[PBE+D3(BJ)] Mg2PI [R3m]: lattice constant a = 4.285 angstrom, lattice constant c = 21.92 angstrom, crystallographic density D_x = 2.952 g/cc, ⟨d_NN⟩ = 2.534 angstrom
[r2SCAN] WS3 [P4/ncc] (remark: doubtful): calculated E_gap = 1.12 eV
[LDA] zirconium trisulfide (ZrS3) [P2_1/m], lattice parameters set to TiS3 values (remark: doubtful: the gap is so narrow that the bands may be crossed or inverted): calculated minimum direct energy gap = 0.201 eV [expt.: unstrained ZrS3 (ZrSe3 type, P21/m): smallest direct gap = 2.57 eV (single crystal, E perpendicular to b, optical absorption)]
[r2SCAN+rVV10] GeSi2O6 [C222]: calculated E_gap = 5.22 eV
[PBEsol] ordered Mg0.5Zn0.5WO3 [R3]: crystallographic density D_x = 8.716 g/cc, ⟨d_NN⟩ = 1.989 angstrom, lattice constant a = 4.874 angstrom, lattice constant c = 15.38 angstrom, avg. NN distance at the W site (6 neighbors) = 2.039 angstrom
[PET-MAD-S 1.6 (machine-learned potential)] WTiO5 [Cc], +0.8% isotropic strain within the (100) plane: volume = 11.5 Å3/atom
[LDA] CsCl-type cobalt aluminide, -1% isotropic strain within the (001) plane: volume = 10.7 Å3/atom
[PBE0+D3(BJ)] Al3YLa2O9 [P4/mmm]: calculated minimum direct energy gap = 5.760 eV
[LDA] stishovite (silica) (remark: without LO-TO splitting): maximum zone-center phonon frequency (no LO-TO splitting) = 944 cm-1 [expt.: highest zone-centre phonon = 966.2 cm⁻¹ (Raman)]
[HSE06@PBE] SnHfO4 [P-3m1], +1% isotropic strain within the (0001) plane: calculated minimum direct energy gap = 3.592 eV
[PBEsol] GaSc3YN5 [R3m] (remark: doubtful: the gap is so narrow that the bands may be inverted): conduction-band effective mass = 0.29 m₀
[MACE-MPA-0 (machine-learned potential)] CuCoRu2 [Pmmm], +3% isotropic strain within the (001) plane: E_strain = 22.73 meV per atom, average in-plane stress (tensile positive) = 9.075 GPa
[PET-OMat-S (machine-learned potential)] WV2HfN2 [P4mm]: compression modulus = 249 GPa
[PW91] B2 RuTa [Pm-3m]: density of states within about 0.2 eV of the Fermi energy = 1.440 states/eV per atom, Fermi-surface average of v_F = 3.305 10⁵ m/s
[HSE06@PBE] Na2TaNbO6 [Pmm2], at 9 GPa: calculated minimum direct energy gap = 4.113 eV
[PBEsol] ordered CuIn0.25Ga0.75O2 [P-3m1]: conduction-band effective mass = 0.54 m₀
[LDA] orthorhombic SiSe2 [Ibam]: hole effective mass (harmonic mean over directions) = 1.107 m₀
[r2SCAN] smithsonite (zinc carbonate) [R-3c], -0.8% isotropic strain within the (0001) plane: volume = 9.3 Å3/atom [expt.: unstrained ZnCO3 (R-3c): volume = 9.39 Å³/atom (diffraction)]
[MACE-MPA-0 (machine-learned potential)] ordered InGa0.5Al0.5O3 [P-6m2], +3% axial strain in the [11-20] direction: volume = 11.7 Å3/atom
[MACE-MPA-0 (machine-learned potential)] WTa2C3 [Immm]: volume = 11.0 Å3/atom
[PBEsol] B6N5As [Cm] (remark: doubtful: the gap is so narrow that the bands may be inverted): hole effective mass (harmonic mean over directions) = 0.281 m₀
[PBE] Nb4Ta2C3 [C2/m], ordered, space group C2/m, 44% unlike pairs: density of states within about 0.2 eV of the Fermi energy = 0.341 states/eV per atom
[r2SCAN] ordered W0.5Mo0.5N [P3m1]: density of states within about 0.2 eV of the Fermi energy = 0.310 states/eV per atom
[revTPSS] VTi2ZrSi4 [Pmm2] (remark: doubtful: it includes the strain energy of another functional's geometry): enthalpy of formation = -0.56 eV/atom
[LDA] trigonal selenium, -2.25% axial strain in the [11-20] direction (remark: doubtful: it relaxed to a cell whose proportions differ from the given one's by over 8%): E_strain = 1.539 meV per atom, uniaxial stress (tension positive) = -0.950 GPa
[PBE] GaScO3 [Cm], lattice parameters set to InGaO3 values: calculated minimum direct energy gap = 2.840 eV
[PBEsol] MoCrN2 [P3m1], (0001) in-plane biaxial strain of -1.5%, no out-of-plane cell relaxation: calculated E_gap = 0.00 eV
[PBEsol] tantalum nitride (TaN) [P6_3/mmc]: crystallographic density D_x = 15.23 g/cc, ⟨d_NN⟩ = 2.222 angstrom, lattice constant a = 2.892 angstrom, lattice constant c = 5.866 angstrom, avg. NN distance at the Ta site (6 neighbors) = 2.222 angstrom [expt.: a = 3.048, c = 4.918 Å (diffraction); TaN (phase not stated): density = 13.7 g/cm³]
[WC] AlMo [P4/mmm]: density of states within about 0.2 eV of the Fermi energy = 0.695 states/eV per atom, Fermi-surface average of v_F = 6.581 10⁵ m/s
[PBEsol] AlInHgTe4 [I-4]: enthalpy of formation = -0.31 eV/atom
[PBEsol] GaIn2AsSb2 [Imm2], +2.4% isotropic strain within the (010) plane: minimum optical phonon frequency ω_min at the Γ point (imaginary modes negative) = 41.91 cm-1
[PBE] ordered Cd0.5Zn0.5S0.5Se0.5 [P3m1]: crystallographic density D_x = 4.839 g/cc, ⟨d_NN⟩ = 2.487 angstrom, lattice constant a = 4.092 angstrom, lattice constant c = 6.835 angstrom, avg. NN distance at the Zn site (4 neighbors) = 2.462 angstrom